Q: What does PET-MAD-S 1.6 (machine-learned potential) give for K2MoO8PbW [R3m]?
A: The highest zone-centre vibration of the computed cell is 934.3 cm⁻¹ and the energy of mixing from K2PbMo2O8 and K2PbW2O8 in the R-3m structure is 0.003 meV/atom.

Q: What does mBEEF give for S substituting for P in Ba2MgP2 [Ibam] (1 in 12) (remark: doubtful: it includes the strain energy of another functional's geometry)?
A: The substitution energy is -0.7 eV.

Q: What does DFT (PBEsol) give for Ag2BeS4Sn [I-4]?
A: The elastic constant C13 is 60.61 GPa, the elastic constant C33 is 83.85 GPa, the elastic constant C44 is 25.85 GPa, the Poisson's ratio (Hill average) is 0.362, the longitudinal speed of sound in a polycrystal is 4.570 km/s and the transverse speed of sound in a polycrystal is 2.126 km/s.

Task: estimate the DFT (PBEsol) result for Cu at the Ca position in orthorhombic CaO3Ti [Pnma] (1 out of 8).
Answer: calculated widest gap near the Fermi level 1.674 eV and calculated gap between filled and empty levels 0.415 eV
Experimentally, undoped CaO3Ti (orthorhombic, Pnma) has a band gap of 3.6 eV.

Q: What does MEAM (force field) give for Fe2MnNi [I4/mmm]?
A: The volume is 12 Å³/atom.

Task: estimate the r2SCAN meta-GGA result for Al7CoCu2Rh [C2].
Answer: density 5.273 g/cm³, mean distance to the nearest neighbour 2.426 Å, lattice constant a 6.069 Å, lattice constant b 7.591 Å, lattice constant c 6.683 Å and β of the conventional cell 102.2 °

Q: What does r2SCAN meta-GGA give for B7Mg [Imma]?
A: The lattice constant a is 5.957 Å, the lattice constant b is 10.44 Å and the lattice constant c is 8.100 Å.
Experiment gives it a = 5.977, b = 10.478, c = 8.124 Å (293 K, diffraction, on the paper's own axes).

Q: What does r2SCAN meta-GGA give for AlGaS4Sr [P4/nbm]?
A: The energy of formation is -1.5 eV/atom.

Task: estimate the r2SCAN meta-GGA result for As2Ga2In3PSb2 [C2].
Answer: volume 28 Å³/atom

Task: estimate the r2SCAN meta-GGA result for Hg2Mg2Se3Te [Pm].
Answer: density 5.724 g/cm³, mean distance to the nearest neighbour 2.623 Å, lattice constant a 6.174 Å, lattice constant b 4.394 Å, lattice constant c 8.708 Å and β of the conventional cell 90.15 °

Task: estimate the optB88-vdW result for P substituting for Te in LaYBiTe [R3m] (1 in 7) (remark: doubtful: it includes the strain energy of another functional's geometry).
Answer: substitution energy -0.3 eV

Task: estimate the LAK result for Zn substituting for Pd (site 1 of 3) in Sr2Pd4CuGa3 [P-4m2] (25% Zn).
Answer: density of states within about 0.4 eV of the Fermi level 0.426 states/eV per atom

Q: What does LAK give for Zn at the Si position in FeSi-type RuSi (1 out of 16) (remark: doubtful: it includes the strain energy of another functional's geometry)?
A: The substitution energy is 1.4 eV.

Q: What does r2SCAN meta-GGA give for the (11-20) face of Al2As5B2Ga [R3m] (d_slab = 3.8 Å)?
A: The mean distance to the nearest neighbour is 2.190 Å, the distance between the film's outermost nuclei is 2.902 Å and the shortest distance between two atoms is 1.953 Å.

Q: What does DFT-LDA give for N at the C position (site 3 of 6) in C6Ge2Si5Sn3 [R3m] (doped with 5.56% nitrogen) (remark: doubtful: the cells may differ in a second way, such as a distortion that only some of them made, so their differences needn't come from the stated change)?
A: The density of states within about 0.4 eV of the Fermi level is 0.144 states/eV per atom.

Task: estimate the DFT (PBEsol) result for a (10-11) thin film of Au3Bi3Sn (thickness t ≈ 14 Å (ordered-cell indices), Sb substitution at the outermost Bi sites).
Answer: density of states within about 0.2 eV of the Fermi level 0.397 states/eV per atom

Task: estimate the DFT (PBEsol) result for a neutral Al vacancy defect in AlGa3P2Sb2 [Cmm2] (32-atom supercell).
Answer: calculated gap between filled and empty levels 0.000 eV

Task: estimate the r2SCAN meta-GGA result for a neutral Al vacancy (next to 3 Al, 12 Co and 1 Nb) in NbMoCo8Al2 [P3m1] (36-atom cell).
Answer: mean outward shift of the defect site's first shell of neighbours -0.020 Å and largest shift of a host atom 0.171 Å

Task: estimate the DFT (PBEsol) result for Ru at the Fe position in FeIr7 [I4/mmm] (1 out of 4).
Answer: lattice constant a 5.385 Å, lattice constant c 7.618 Å, mean distance from the doped site to its 12 nearest neighbours 2.697 Å and change in volume per atom 0.329 %

Task: estimate the r2SCAN+rVV10 result for P at the N position in LaNRh2Si2 [I4/mmm] (1 out of 5) (remark: doubtful: it includes the strain energy of another functional's geometry).
Answer: substitution energy 2.2 eV

Q: What does MACE-MPA-0 (machine-learned potential) give for O8PdPt2Zn2 [C2]?
A: The bulk modulus is 122 GPa.

Q: What does HSE03 give for Li5Y3 [Amm2] (remark: doubtful)?
A: The bulk modulus is 24 GPa.

Q: What does PET-OMAD-S (machine-learned potential) give for the (100) surface of YAg2GaAl [P4/nmm] (6.2 Å film)?
A: The surface energy is 1.2 J/m2.

Task: estimate the r2SCAN meta-GGA result for neutral antisite Ag on the Cu sublattice in AgCuPt2Sc4 [R-3m] (32-atom supercell, elemental reference states).
Answer: defect formation energy 0.1 eV